manganese(II) telluride (space group P6_3/mmc), ε_biax = +2.4% in the (0001) plane, all other strains zero by r2SCAN → density of states within about 0.2 eV of the Fermi energy 0.770 states/eV per atom, avg. Fermi velocity v_F 3.643 10⁵ m/s, spin polarization ratio near the Fermi energy -41.88 %, highest spin moment of any atom 3.361 μB; vs lab value: unstrained MnTe (NiAs type, P63/mmc): ordered moment = 5 μB (for Mn)
Al1 Ga1 N1 Sb1 (space group R3m) by r2SCAN+D4 → calculated band gap E_g 0.00 eV
La2 O6 Pb1 Zr1 (space group R-3) by SevenNet-l3i5 (machine-learned potential) → E_f -2.87 eV/atom
As1 Na2 Nb1 O6 (space group R32) by revPBE → V/N 16.4 Å³ per atom
Hf6ZrC7 (space group R-3m) by PBE → cell parameter a 3.293 Å, unit cell dimension c 56.45 Å, calculated density 11.71 g cm⁻³, average nearest-neighbour interatomic distance 2.326 Å
AlSb (space group F-43m) by MACE-MPA-0+D3(BJ) (machine-learned potential) (remark: without LO-TO splitting) → maximum zone-center phonon frequency (no LO-TO splitting) 291 cm^-1; vs lab value: highest zone-centre phonon = 319 cm⁻¹ (infrared reststrahlen reflectivity)
Ga4 S2 Se1 Te1 (space group R3m) by PBE+D3(BJ) → calculated density 4.743 g cm⁻³, average nearest-neighbour interatomic distance 2.443 Å, cell parameter a 3.766 Å, unit cell dimension c 46.99 Å, ⟨d⟩ from the Ga site to its 4 NNs 2.460 Å
Br1 Cl1 Na2 (space group R-3m), +2% biaxial strain parallel to (10-10) by PBE → calculated smallest direct gap 4.015 eV
hexagonal WSi2 (space group P6222) by MACE-MPA-0 (machine-learned potential) → V/N 13.4 Å³ per atom; vs lab value: WSi2 (I4/mmm): volume = 13.48 Å³/atom (diffraction)
Br3 Cl5 Zr2 (space group P1), +1% biaxial strain parallel to (001) by PBE+D3(BJ) → maximum first-shell Zr–neighbour separation r_max 2.821 Å, lattice strain Δd/d_0 of the (001) planes -0.775 %
osbornite (titanium mononitride) by r2SCAN+rVV10 → V/N 9.4 Å³ per atom; vs lab value: volume = 9.49 Å³/atom (diffraction)
YPbPS (space group P4/mmm), -4.5% biaxial strain in the (001) plane, other dimensions held by MACE-MPA-0 (machine-learned potential) (remark: without LO-TO splitting) → maximum zone-center phonon frequency (no LO-TO splitting) 247 cm^-1
Fe2 Ni1 Pt1 (space group I4/mmm) by EAM (force field) → elastic stiffness coefficient c44 88.70 GPa, Poisson's ratio (Voigt–Reuss–Hill average) 0.380
LuBiAl2O6 (space group R32) by RPBE → harmonic mean of the directional hole effective masses 1.249 m0
defect chalcopyrite CdGa2Se4 (space group I-4), +3% biaxial strain in the (001) plane by r2SCAN → V/N 26.7 Å³ per atom; vs lab value: unstrained CdGa2Se4 (I-4): volume = 25.28 Å³/atom (diffraction)
rutile TiO2 (space group P42/mnm), +1% biaxial strain in the (001) plane, other dimensions held by PBEsol (remark: without LO-TO splitting) → maximum zone-center phonon frequency (no LO-TO splitting) 771 cm^-1; vs lab value: unstrained TiO2 (rutile, P42/mnm): highest zone-centre phonon = 24.78 THz (B2g mode, Raman scattering)